Computed values

Task: estimate the PBEsol result for In2ScAlN4 (P3m1, trigonal).
Answer: volume 14 Å³ per atom

Task: estimate the PBEsol result for KLaRu2O6 (I-42m, tetragonal) (remark: doubtful).
Answer: volume 12 Å³ per atom

Task: estimate the PBE result for Y3Sc2Al2N7 (R3m, rhombohedral) ((0001) in-plane biaxial strain of -1%).
Answer: volume 12 Å³ per atom

Q: What does Stillinger-Weber (force field) give for CdHgZn2S4 (P3m1, trigonal) ((0001) in-plane biaxial strain of +1%)?
A: The volume is 22 Å³ per atom.

Q: What does LDA give for Ba2SrCaTi4O12 (I4/mmm, tetragonal)?
A: The volume is 12 Å³ per atom.

Task: estimate the SevenNet-0 (machine-learned potential) result for ordered Ga0.5Al0.5Bi (P-4m2, tetragonal).
Answer: volume 34 Å³ per atom

Task: estimate the PET-OMat-S+D3(BJ) (machine-learned potential) result for SnSSe (P3m1) (P3m1 order with 20% unlike pairs).
Answer: volume 24 Å³ per atom

Q: What does PBE give for W3N8 (Cmmm)?
A: The volume is 12 Å³ per atom.

Q: What does SevenNet-l3i5 (machine-learned potential) give for GeSi3O8 (C2) (+2% biaxial strain in the (001) plane)?
A: The volume is 16 Å³ per atom.

Q: What does PET-MAD-S 1.6+D3(BJ) (machine-learned potential) give for ordered In0.5Ga0.5N (Pmc21, orthorhombic) (uniaxial [001] strain of -1.5%)?
A: The volume is 13 Å³ per atom.

Q: What does PBE give for Li8VO6 (R-3, rhombohedral) ((0001) in-plane biaxial strain of +2%)?
A: The volume is 9 Å³ per atom.

Task: estimate the PBE result for full-Heusler NbFe2Al (Fm-3m, cubic) ((001) in-plane biaxial strain of -0.75%).
Answer: volume 13 Å³ per atom

Task: estimate the PBE+D3(BJ) result for Ga4TeSe2S (P3m1, trigonal).
Answer: volume 25 Å³ per atom

Q: What does PBE give for MgNi (Pm-3m, cubic)?
A: The volume is 14 Å³ per atom.

Q: What does EAM (force field) give for AlW2Mo3 (Pm, monoclinic) ((100) in-plane biaxial strain of +2%)?
A: The volume is 17 Å³ per atom.

Q: What does PBEsol give for PbPdS2 (Imma, orthorhombic) (external pressure of 2 GPa)?
A: The volume is 21 Å³ per atom.

Task: estimate the SevenNet-l3i5 (machine-learned potential) result for Ga3P2N (Cc, monoclinic) (uniaxial [010] strain of -1.6%).
Answer: volume 17 Å³ per atom

Task: estimate the LAK result for B2 MgLi (Pm-3m).
Answer: volume 20 Å³ per atom

Q: What does r2SCAN give for half-Heusler AuMnSb (remark: not the ground state)?
A: The volume is 22 Å³ per atom.
Measurements on it find a volume of 21.58 Å³/atom (diffraction).

Task: estimate the PBEsol result for MgFe2O4 (I41/amd, tetragonal) (uniaxial [100] strain of -0.8%).
Answer: volume 11 Å³ per atom
Experiment gives unstrained MgFe2O4 (P4122) a volume of 9.98 Å³/atom (diffraction).

Task: estimate the PBE result for CsCl-type LaAg.
Answer: volume 28 Å³ per atom
Measurements on it find a volume of 26.58 Å³/atom (diffraction).

Q: What does PBE give for Au2CuGe3 (P-3m1) (+1.5% biaxial strain in the (0001) plane)?
A: The volume is 19 Å³ per atom.

Task: estimate the PET-OMAD-S (machine-learned potential) result for Na2GaAlO4 (P2/m, monoclinic) (external pressure of 7.5 GPa).
Answer: volume 9 Å³ per atom

Q: What does PET-MAD-S 1.6 (machine-learned potential) give for NiSb2 (Pnnm)?
A: The volume is 21 Å³ per atom.
Measurements on it find a volume of 20.95 Å³/atom (diffraction).

Task: estimate the MACE-MPA-0+D3(BJ) (machine-learned potential) result for α-LiFeO2-type LiInO2 ((001) in-plane biaxial strain of +3%).
Answer: volume 11 Å³ per atom

Q: What does CHGNet 0.3.0+D3(BJ) (machine-learned potential) give for nantokite (CuCl) ((110) in-plane biaxial strain of +0.75%)?
A: The volume is 19 Å³ per atom.
Measurements on unstrained CuCl (F-43m) find a volume of 19.90 Å³/atom (diffraction).

Q: What does PBEsol give for ZrGeSi2O8 (I-4, tetragonal)?
A: The volume is 9 Å³ per atom.

Q: What does PBE give for LaCu2Si2 (I4/mmm)?
A: The volume is 17 Å³ per atom.

Q: What does PBE give for ordered Ge0.8Si0.2 (C2/m, monoclinic) ((100) in-plane biaxial strain of +1.6%)?
A: The volume is 24 Å³ per atom.

Q: What does PET-MAD-S 1.6 (machine-learned potential) give for Ti2SiGe (Pmmm) (at 10 GPa)?
A: The volume is 14 Å³ per atom.

Q: What does PBE give for Ba2TiSnO6 (P4/mmm, tetragonal)?
A: The volume is 14 Å³ per atom.

Q: What does MACE-MPA-0 (machine-learned potential) give for NiAs-type MgS?
A: The volume is 18 Å³ per atom.
Experiment gives MgS (Fm-3m) a volume of 17.61 Å³/atom (diffraction).